Computed values

With r2SCAN, we obtain for KRb₂Ag₃O₆ [C2/m, no. 12] (C2/m site ordering, fraction of unlike pairs = 33%) an energy of formation of -0.79 eV/atom.
With PBEsol, we obtain for V5CoSi2 [P-4m2] (+3.6% uniaxial strain along [110]) a volume of 12.3 Å³/atom.
With HSE06+D3, we obtain for C₁₀H₁₀Br₆IN₂P [C2/m, no. 12] (pressure: 1 GPa) a longest distance from Br to its first shell of neighbours of 2.348 Å and a change in volume of -8.444 %.
With r2SCAN, we obtain for MgFePd6 [Cmmm] a density of states within about 0.4 eV of the Fermi level of 0.738 states/eV per atom, a spin polarisation near the Fermi level of -32.31 %, a largest spin moment on one atom of 3.531 μB and an energy relative to the I4mm order of 0.977 meV/atom.
With AM05, we obtain for manganese distannide [I4/mcm, no. 140] (120° spiral spin structure) a density of states within about 0.4 eV of the Fermi level of 0.934 states/eV per atom, a largest spin moment on one atom of 1.949 μB and an energy relative to the parallel start of 161.5 meV per Mn atom. In the lab, MnSn2 (I4/mcm) shows an ordered moment of 2.33 μB (for Mn).
Calculations on VW₄Ge₃ [I4/mcm, no. 140] (-1.5% isotropic strain within the (001) plane) with r2SCAN (remark: doubtful: the average over energy may be far from the value at the Fermi level itself, and can even change the other way) yield a density of states within about 0.4 eV of the Fermi level of 0.501 states/eV per atom.
With r2SCAN, we obtain for TiZnAl [P6₃/mmc, no. 194] (under uniaxial strain of +1% in the [11̄00] direction) (remark: doubtful) a density of states within about 0.2 eV of the Fermi level of 0.478 states/eV per atom.
Calculations on Ti2Nb4Ni9 [Cm] with HSE06 yield a density of states within about 0.4 eV of the Fermi level of 0.627 states/eV per atom.
With r2SCAN, we obtain for Ni₅Al₆ [Immm, no. 71] (-1% isotropic strain within the (001) plane) a calculated band gap of 0.00 eV.
With SevenNet-0 (machine-learned potential), we obtain for Ca₂TaIr₄Si₃ [P4̄m2, no. 115] a volume of 17.7 Å³/atom.
Calculations on CoNi₅O₈ [F4̄3m, no. 216] with PBEsol (remark: doubtful) yield a volume of 9.3 Å³/atom.
Calculations on ZrIn3 [I4/mmm] with r2SCAN yield a volume of 22.4 Å³/atom.
Calculations on Li3AgLu4S8 [P-3m1] with HSE06 yield a calculated smallest direct gap of 2.534 eV and a median energy of the optical transitions of 7.130 eV.
With HSE06, we obtain for BaGaBO₄ [Pnma, no. 62] (in the unit cell of PbGaBO₄) a calculated band gap of 5.16 eV.
Calculations on MoCu [Pm-3m] with HISS (remark: doubtful: it includes the strain energy of another functional's geometry) yield an energy relative to the Pmma structure of 329.2 meV/atom.
Calculations on Mn₂InN [P6₃/mmc, no. 194] with PBEsol (remark: not the ground state) yield a lowest optical phonon at the zone centre (negative if imaginary) of 67.84 cm⁻¹.
Calculations on ilmenite LN (under uniaxial strain of +0.75% in the [11̄00] direction) with G0W0+BSE yield a binding energy of the lowest direct exciton of 0.992 eV, an energy of the lowest bright exciton of 5.409 eV and a refractive index at 589 nm with excitons of 2.104. When unstrained LiNbO3 (R3c) is measured, the refractive index is 2.15 (at 1300 nm).
With GLLB-SC, we obtain for SiH₈ [I4̄m2, no. 119] (pressure: 2 GPa) a calculated smallest direct gap of 11.23 eV.
With PBEsol, we obtain for ordered Ba₀.₅Ca₁.₅Rh₃Cu [R3m, no. 160] (under uniaxial strain of -3.6% in the [0001] direction) a calculated band gap of 0.00 eV.
Calculations on anhydrous copper nitroprusside (FeCuC₅N₆O) (+1.6% isotropic strain within the (110) plane) with MS1 yield a net moment of 0.07 μB/atom.
Calculations on Fe₂V₂O₇ [C2/c, no. 15] with PBEsol yield a volume of 13.2 Å³/atom.
With PBE+U, we obtain for KYV₂O₇ [P4/mmm, no. 123] a largest spin moment on one atom of 0.000 μB.
Calculations on CoNiInSb [Pmma, no. 51] (+3% isotropic strain within the (100) plane) with PBEsol yield a net moment of 0.19 μB/atom.
Calculations on DyLuNi₂Ga₄ [Amm2, no. 38] with r2SCAN (remark: not the ground state) yield an energy of formation of -0.66 eV/atom.